{"formula": "InGaZnO4", "sg": "Imma", "experiment": "InGaZnO4 (R-3m): density 6.1 g/cm³ (single crystal, epitaxial film, X-ray reflectivity)", "xc": "r²SCAN", "a-axis lattice constant [Å]": 6.029, "b lattice parameter [Å]": 6.185, "unit-cell edge length c [Å]": 8.640, "ρ_calc [g/cm³]": 6.472, "mean distance to the closest neighbouring atom [Å]": 2.019}
{"formula": "MnS", "sg": "Cmc21, orthorhombic", "experiment": "MnS (α, cubic, Fm-3m): density 4 g/cm³ (298 K)", "xc": "GGA-PBEsol", "a-axis lattice constant [Å]": 3.813, "b lattice parameter [Å]": 6.411, "unit-cell edge length c [Å]": 6.319, "ρ_calc [g/cm³]": 3.741, "mean distance to the closest neighbouring atom [Å]": 2.314}
{"formula": "GaAl4N2P3", "sg": "I-4m2, tetragonal", "xc": "r²SCAN", "a-axis lattice constant [Å]": 3.579, "unit-cell edge length c [Å]": 24.60, "ρ_calc [g/cm³]": 3.147, "mean distance to the closest neighbouring atom [Å]": 2.121}
{"formula": "FeSi", "sg": "Pm-3m, cubic", "experiment": "FeSi (Pm-3m): a = 2.77 Å (film, X-ray diffraction); FeSi (fersilicite, P213): density 5.95 g/cm³", "xc": "r²SCAN", "a-axis lattice constant [Å]": 2.729, "ρ_calc [g/cm³]": 6.855, "mean distance to the closest neighbouring atom [Å]": 2.364}